Calculated properties

Formula, Method, Calculated band-gap energy [eV], measured
α-bismuth(I) iodide, HSE06, 1.2, "band gap 0.17 eV (roughly, a direct gap, at 80 K, by angle-resolved photoemission, on a single crystal)"